DFT results

According to BLYP, tetragonal CrN (I4/mmm) has a volume of 9.3 Å³/atom. In the lab, CrN (Fm-3m) shows a volume of 8.92 Å³/atom (diffraction).
At the CHGNet 0.3.0 (machine-learned potential) level, In2Ge2O7 (Fd-3m) (+3.6% biaxial strain in the (001) plane, other dimensions held) shows an energy relative to the unstrained cell of 32.45 meV/atom and a mean in-plane stress, positive in tension of 12.09 GPa.
According to r²SCAN+rVV10, hexagonal Al₂B₂N₃As (P6̄m2) has a formation energy of 1.25 eV/atom.
According to DFT-PBE, rhombohedral ordered In₀.₅GaAl₀.₅O₃ (R3) (-4.5% uniaxial strain along [1-100]) has an energy relative to the unstrained cell of 17.81 meV/atom and a uniaxial stress, positive in tension of -12.02 GPa.
At the DFT-PBEsol level, cubic CoZnAl (F4̄3m) shows a volume of 14.4 Å³/atom.
According to DFT-r2SCAN, monoclinic CaMgNH (C2) has a formation energy of -0.83 eV/atom.
At the PET-MAD-S 1.6+D3(BJ) (machine-learned potential) level, trigonal GaBNP (P3m1) shows a formation energy of -0.55 eV/atom.
According to DFT-PBE, ReB2 (Pmmn) (remark: doubtful: it includes the strain energy of another functional's geometry) has a formation energy of -0.36 eV/atom.
According to DFT-PBEsol, cubic AlSb (Pa3̄) has a Vickers hardness (empirical estimate) of 4.556 GPa, a longitudinal speed of sound in a polycrystal of 4.498 km/s, a transverse speed of sound in a polycrystal of 2.547 km/s and an elastic Debye temperature of 282.7 K. Measurements on AlSb (F-43m) find a Knoop hardness of 4 GPa, a longitudinal speed of sound of 4.91 km/s, a transverse speed of sound of 2.84 km/s and a Debye temperature of 292 K.
At the PET-OMAD-S (machine-learned potential) level, Ge5SiN8 (Pm) (-1% biaxial strain in the (100) plane) shows a volume of 11.9 Å³/atom.
At the PET-MAD-S 1.6 (machine-learned potential) level, zinc-blende GaSb (F-43m) shows a shear modulus (Hill average) of 28.52 GPa, a Young's modulus (Hill average) of 71.58 GPa, an elastic constant C11 of 74.36 GPa, an elastic constant C12 of 35.78 GPa, an elastic constant C44 of 37.08 GPa and a Poisson's ratio (Hill average) of 0.255. Measurements on it find a shear modulus of 34.2 GPa (isotropic average of measured elastic constants), a Young's modulus of 88 GPa (zincblende, isotropic polycrystal average), a C11 of 88.39 GPa (single crystal, 298 K), a C12 of 40 GPa, a C44 of 43.2 GPa (cubic) and a Poisson's ratio of 0.31 (zincblende).
According to optB88-vdW, orthorhombic Ti₂CuAl (Cmmm) has a density of states within about 0.2 eV of the Fermi level of 1.075 states/eV per atom and a mean Fermi velocity of 2.966 10⁵ m/s.
At the WC level, MgCu2 (I4/mmm) (-1.5% uniaxial strain along [100]) (remark: doubtful) shows an energy relative to the unstrained cell of -0.433 meV/atom.
At the GFN1-xTB (tight binding) level, SnGeSi4N8 (Pm) (-2% biaxial strain in the (001) plane) (remark: doubtful) shows a hole mass (harmonic mean over directions) of 2.581 m_e.
At the MACE-MPA-0 (machine-learned potential) level, TaNb3TiN5 (R3m) (at 4 GPa) shows a volume of 10.6 Å³/atom.
At the DFT-r2SCAN level, trigonal AuInS₂ (P3m1) shows a density of states within about 0.2 eV of the Fermi level of 0.168 states/eV per atom and a mean Fermi velocity of 3.843 10⁵ m/s.
At the AM05 level, tetragonal SrCu₂S₂ (I4/mmm) (on the lattice of BaCu2S2) shows a computed smallest direct gap of 0.814 eV.
According to TPSS, tetragonal Sr₂BiTaO₆ (P4/mmm) (remark: doubtful) has a density of states within about 0.2 eV of the Fermi level of 0.105 states/eV per atom.
According to MACE-MPA-0 (machine-learned potential), trigonal Au₂PdSn₃ (P3̄m1) has an elastic constant C44 of 23.68 GPa.
According to MS2, trigonal Al₃PAsSb (P3m1) (on the lattice of Ga3PAsSb) has a computed smallest direct gap of 1.135 eV.
According to PBE0@PBE, wurtzite GaN (P63mc) (+1% biaxial strain in the (0001) plane) has a computed band gap of 3.74 eV. In experiments on unstrained GaN (2H, P63mc), the band gap is 3.39 eV (direct).
At the DFT-PBE level, HfVZr2S8 (C2/m) shows a formation energy of -1.33 eV/atom.
At the DFT-PBEsol level, cubic SrHF (F4̄3m) shows a density of 3.717 g/cm³, a mean distance to the nearest neighbour of 2.499 Å, a lattice constant a of 5.772 Å and a mean distance from the Sr site to its 8 nearest neighbours of 2.499 Å.
According to HSE03, orthorhombic Zr₃Si₃N₈ (Imm2) has a computed band gap of 1.87 eV.